Within SevenNet-l3i5 (machine-learned potential), KLaIrO4 (No. 107) (+0.75% (110) biaxial strain) is found to have an energy relative to the unstrained cell of 0.926 meV/atom and a mean in-plane stress, positive in tension of 1.367 GPa.
KLiNb2O6 (R32) was studied in GGA-PBEsol, where its volume equals 11.9 Å³/atom.
IrCu2Al3 (Fmm2) (at 3 GPa) was studied in PET-MAD-S 1.6 (machine-learned potential), where its volume equals 13.4 Å³/atom.
InGaO3 (No. 12) (under 4 GPa pressure) was studied in GGA-PBEsol, where its mean electron effective mass equals 0.19 m_e.
Within GGA-PBE, ZrC (No. 160) (remark: doubtful: it includes the strain energy of another functional's geometry) is found to have an energy relative to the P63mc (form 1) structure of 16.90 meV/atom.
Na2Se (No. 194) was studied in GW (G0W0 from PBE), where its theoretical band gap equals 2.27 eV.
Ru4NiSi10 (No. 87) was studied in MACE-MPA-0 (machine-learned potential), where its elastic constant C44 equals 63.92 GPa.
Within GGA-PBE, face-centered cubic Ag is found to have a volume of 17.8 Å³/atom. In the lab, Ag (Fm-3m) shows a volume of 17.05 Å³/atom (293 K, diffraction).
Within MACE-MPA-0 (machine-learned potential), Co2Ni3Si10 (No. 71) is found to have a formation energy of -0.43 eV/atom.
Within GGA-PBE, K2NaScF6 (No. 123) ((110) in-plane biaxial strain of +1.6%, no out-of-plane cell relaxation) is found to have a mean distance to the nearest neighbour of 2.264 Å, a shortest distance from Sc to its first shell of neighbours of 1.990 Å and a longest distance from Sc to its first shell of neighbours of 2.174 Å.
Pb2P2O7 (P21/c) (+1.5% biaxial strain in the (001) plane) was studied in GGA-PBE (remark: doubtful), where its hole mass (harmonic mean over directions) equals 1.315 m_e.
Within r²SCAN, Si2GeSn (No. 115) (uniaxial strain ε = -1% along [001]) is found to have a mean transverse strain of 0.288 %.
Y2ScAlN4 (No. 10) (under 6 GPa pressure) was studied in r²SCAN, where its longest distance from Sc to its first shell of neighbours equals 2.258 Å and its change in volume equals -2.934 %.
Within PBE+U, Ag2CrMn3O8 (No. 166) is found to have a lattice constant a of 6.222 Å and a lattice constant c of 15.07 Å.
Within GW (G0W0 from LDA), cubic BaZrO3 (Pm-3m) (-0.8% biaxial strain in the (110) plane) is found to have a theoretical smallest direct gap of 4.982 eV. Experiment gives unstrained BaZrO3 (cubic perovskite, Pm-3m) a smallest direct gap of 4.86 eV (UV-visible transmittance).
TiTaAl2 (No. 156) was studied in PET-MAD-S 1.6 (machine-learned potential), where its volume equals 16.8 Å³/atom.